DFT results

When PbSb2O6 (P-31m) (-3% biaxial strain in the (0001) plane) is calculated with MACE-MPA-0 (machine-learned potential), the volume is 15 A^3/atom. In the lab, unstrained PbSb2O6 (P-31m) shows a volume of 14.49 Å³/atom (diffraction). We ran MACE-MPA-0 (machine-learned potential) on tetragonal TiCdCs₂O₄ (I4̄) and found that its arithmetic mean of the Voigt and Reuss shear moduli is 5.31 GPa, its Young's modulus (Voigt–Reuss–Hill average) is 15.20 GPa, its c11 is 76.64 GPa, its c12 is 21.09 GPa, its c13 is 34.20 GPa and its c33 is 33.48 GPa.